Calculated properties

| Crystal | Space group | System | Functional | Remark | Result | expt. |
|---|---|---|---|---|---|---|
| BaVS3 | Cc | at 300 K | DFT (r2SCAN) | - | median speed (heat carriers along the best direction) 1.5 km/s; median lifetime (heat carriers along the best direction) 2.1 ps | - |
| Na3SbO3 | #217 | - | DFT (r2SCAN) | - | largest Pockels coefficient 0.46 pm/V; largest n3r 2.65 pm/V; largest n3r over the permittivity along the field 0.41 pm/V; refractive index 1.796 | - |
| PtSiS | #29 | - | DFT (r2SCAN) | - | volume 16 Å³/atom | - |
| MgIr2 | #194 | - | PBEsol + SOC | - | superconducting temperature at other mu star (0.10) 2.1 K; superconducting temperature at other mu star (0.16) 0.72 K | - |
| BaAg2HfSe4 | #23 | - | r²SCAN and r²SCAN+rVV10 | signs depend on the cell's orientation | electrons' part of the Pockels coefficient (r52) -1.40 pm/V; electrons' part of the Pockels coefficient (r41) -1.44 pm/V; electrons' part of the Pockels coefficient (r63) -1.32 pm/V | - |
| SrMo2O4(AsO4)2 | P21/c | - | DFT (r2SCAN) | - | mean phonon frequency (Sr) 96 cm-1; mean phonon frequency (Mo) 273 cm-1; mean phonon frequency (As) 330 cm-1; mean phonon frequency (O) 465 cm-1 | - |
| GeP | #166 | at T = 300 K | r²SCAN+rVV10 | - | median free path (heat carriers) 160 nm; median speed (heat carriers) 2.8 km/s; median lifetime (heat carriers) 52 ps | - |
| Y3ONS2 | #12 | at T = 600 K | DFT (r2SCAN) | - | frequency below which heat is carried in 100 nm grains (50%) 79 cm-1; frequency below which heat is carried in 100 nm grains (90%) 189 cm-1 | - |
| Sr2ZnN2 | #139 | electron transport | HSE06 + SOC | - | highest power factor over relaxation time (with a coefficient of at least 100 microvolt per K, 300 K) 3.0 ×10¹⁰ W/(m K² s) | - |
| BaTa2O6 | Pbam | holes | HSE06 + SOC | - | Seebeck coefficient at 600 K (doping 1e+18 per cm³) 751 μV/K; Seebeck coefficient at 600 K (doping 1e+19 per cm³) 553 μV/K; Seebeck coefficient at 600 K (doping 1e+20 per cm³) 357 μV/K; Seebeck coefficient at 600 K (doping 1e+21 per cm³) 170 μV/K | - |
| MnFe7 | #139 | - | DFT (r2SCAN) | - | magnetisation 2.67 T; spin polarisation at Fermi level -61 % | - |
| PbTiO3 | #11 | - | DFT (r2SCAN) | - | volume 15 Å³/atom | PbTiO3 (P4mm): volume = 12.67 Å³/atom (158 K, diffraction) |